SevenNet-l3i5 (machine-learned potential) run on MnGe₄Se₂Te₃ [I4mm], -1% uniaxial strain along [001] finished: cell volume per atom = 25 Å³/atom
MACE-MPA-0+D3(BJ) (machine-learned potential) run on Bi₂Te₂S [R3m] finished: heat of formation = -0.3 eV/atom
SCAN run on Cd₂Zn₂S₃Se [P3m1] finished: heat of formation = -0.8 eV/atom
PBEsol run on Li2MnF6 [P-3m1] finished: cell length a = 8.506 angstrom, unit-cell parameter c = 4.390 angstrom, density = 3.310 g/cc, mean nearest-neighbour distance = 1.852 angstrom, shortest Mn–X distance (X any atom) = 1.808 angstrom; vs observed: a = 8.42, c = 4.59 Å (diffraction)
PBE run on Hf₂Si₃C₅ [R3m] finished: computed lowest direct bandgap = 0.776 eV
r²SCAN run on vanadium aluminum carbide MAX phase [P6₃/mmc], +2% biaxial strain in the (0001) plane finished: computed bandgap energy = 0.0 eV; vs observed: unstrained V2AlC (MAX phase, P63/mmc): band gap = 0 eV (a metal, no gap)
PBE run on InGaAl₂N₄ [Cm], +4.5% uniaxial strain along [001], other dimensions held finished: computed lowest direct bandgap = 1.263 eV
RPBE run on Fe3Ge [Fm-3m] finished: average vF = 3.251 10⁵ m/s, spin polarisation of the electronic states near the Fermi level = -27.69 %, largest on-site spin moment = 2.540 μB; vs observed: Fe3Ge (Pm-3m): ordered moment = 2.2 μB (for Fe, by magnetisation measurements)
non-SCC DFTB (tight binding) run on alpha-cristobalite silicon dioxide [P4₁2₁2] finished: cell volume per atom = 14 Å³/atom; vs observed: volume = 14.35 Å³/atom (diffraction)
PET-MAD-S 1.6 (machine-learned potential) run on TiSi2O6 [C2], +0.75% biaxial strain in the (001) plane finished: lowest optical-branch frequency at the BZ center (negative for an imaginary mode) = 74.86 cm^-1
PBE run on TiNb₃O₈ [Immm], at 16 GPa finished: computed bandgap energy = 0.0 eV
PBEsol run on In₃GaN₃As [Pm], -2.4% uniaxial strain along [100] finished: cell volume per atom = 17 Å³/atom
LDA run on BaTi₂SnS₆ [P4/mmm] finished: electronic density of states near the Fermi level (within about 0.2 eV) = 0.294 states/eV per atom
PBE0@PBE run on MgSnO₂ [P4mm] finished: computed lowest direct bandgap = 3.542 eV
r²SCAN run on Pb4SeS3 [Pm-3m] finished: computed bandgap energy = 0.5 eV
SevenNet-l3i5 (machine-learned potential) run on Pt₂Co₃Ni₃ [P4mm] finished: cell volume per atom = 12 Å³/atom